Simulation summary

* SnCo3Si in Pmmm: DFT-r2SCAN calculated density 8.32 g/cm^3, energy relative to competing phases 309 meV atom⁻¹, cohesive energy of the solid 4.31 eV atom⁻¹, electronic density of states at the Fermi level N(EF) 0.60 per eV per atom
* AsTeF in Cmc21: r²SCAN+rVV10 volume 22.8 Å³/atom
* Rh3F4 in P-3, compare: mixture: BEEF-vdW DFT formation energy E_form (BEEF-vdW) -1.108 eV atom⁻¹, formation energy uncertainty from the BEEF-vdW ensemble 0.226 eV atom⁻¹, uncertainty in the energy above the competing-phase mixture 33 meV atom⁻¹, ensemble probability of stability against decomposition into its competing phases 0.00 %
* HfSc2MnSe6 in P-3m1: r²SCAN+rVV10 computed bandgap 1.06 eV
* Hf3V8Cr in P3m1: DFT-r2SCAN (remark: the magnetic order is undecided) magnetization M 0.00 μ_B/atom
* Pd3NiFe4 in I4/mmm, double counting: fixed, bands: r2scan, kelvin: 600: r²SCAN+DMFT at 600 K with a fixed double counting, paramagnetic DMFT spectral gap in the paramagnetic state 0.0 eV, largest screened local moment along one axis from paramagnetic DMFT 2.59 μB, largest unscreened (instantaneous) local moment along one axis within DMFT 2.80 μB
* WPtCl6 in Pmmm: r²SCAN+rVV10 heat of formation -0.80 eV atom⁻¹
* Ag2AlBO4 in P21/c: DFT-r2SCAN volume 11.4 Å³/atom
* Pd3CdTe4 in C2/m: r²SCAN+rVV10 magnetization M 0.00 μ_B/atom
* HfCuO3 in Pc: DFT-r2SCAN computed bandgap 0.64 eV
* NbSn2Te6 in Pm: r²SCAN+rVV10 magnetization M 0.00 μ_B/atom
* ordered ScSn0.5Ge0.5 in P21/m: DFT-r2SCAN computed bandgap 0.00 eV
* Mn4W2NbB4 in I4/mmm: DFT-r2SCAN computed bandgap 0.00 eV
* SiTeS4 in P-1: r²SCAN+rVV10 heat of formation -0.28 eV atom⁻¹
* β-GeSe2: r²SCAN+rVV10 heat of formation -0.29 eV atom⁻¹; vs measured: formation enthalpy -102 kJ/mol, or -0.353 eV per atom (by combustion calorimetry in fluorine)
* Au8Pd3 in C2/m: r²SCAN+DMFT at 600 K with a fixed double counting magnetic-ion contribution to the states at the poorer edge of the DMFT gap (0 if there is no gap or a wide band sets it) 0.00 %
* Hf2GaLaO6 in Pmc21: DFT-r2SCAN calculated density 8.06 g/cm^3, energy relative to competing phases 143 meV atom⁻¹, cohesive energy of the solid 6.94 eV atom⁻¹
* Al2NdLaO6 in I-42m: DFT-r2SCAN (remark: 4f moments left out) magnetization M 0.00 μ_B/atom
* TaCO4 in I41/a: r²SCAN+rVV10 heat of formation -2.25 eV atom⁻¹
* ZnPd2Ni in I4/mmm: DFT-r2SCAN maximum atomic magnetic moment μ_max 0.87 μB, μ_0M_s 0.00 T, absolute value of the spin polarization at EF 0.00 %, lowest energy among non-FM spin configurations, referenced to FM -14 meV per magnetic atom
* ZnMnO2 in I-42d: a study of an altermagnet's splitting in HSE06 (with r²SCAN's k-mesh correction) (remark: from a coarse k-mesh) average altermagnetic spin splitting (HSE06) 0.016 eV
* TiTaCo6 in Fm-3m: DFT-r2SCAN calculated density 10.34 g/cm^3, energy relative to competing phases 47 meV atom⁻¹, cohesive energy of the solid 5.23 eV atom⁻¹, electronic density of states at the Fermi level N(EF) 0.86 per eV per atom
* ZrWO4 in Pmn21: DFT-r2SCAN heat of formation -2.82 eV atom⁻¹
* CuTiSi(112) in Pnma: DFT-r2SCAN surface energy 1.99 J/m2
* Ir2SnO7 in P21/c: r²SCAN+rVV10 maximum atomic magnetic moment μ_max 0.39 μB, μ_0M_s 0.00 T, lowest energy among non-FM spin configurations, referenced to FM -19 meV per magnetic atom
* Sn2Ca in R-3m: DFT-PBEsol volume 30.5 Å³/atom
* RhCoSr2 in R3m: DFT-PBEsol computed bandgap 0.00 eV
* AlSi3C3N in P3m1: DFT-r2SCAN computed bandgap 2.47 eV
* Sr2Bi3RuO12 in P-1: DFT-HSE06 computed minimum direct band gap 1.29 eV
* BaMn3S4 in P3121: DFT-HSE06 computed bandgap 3.37 eV
* Cr2YAs3 in I4/mmm: r²SCAN+rVV10 (remark: the magnetic order is undecided) maximum atomic magnetic moment μ_max 3.07 μB, μ_0M_s 0.49 T, absolute value of the spin polarization at EF 34 %, lowest energy among non-FM spin configurations, referenced to FM 4 meV per magnetic atom
* Pd2V2N in R-3m: DFT-r2SCAN calculated density 9.01 g/cm^3, energy relative to competing phases 58 meV atom⁻¹, cohesive energy of the solid 5.14 eV atom⁻¹, electronic density of states at the Fermi level N(EF) 1.01 per eV per atom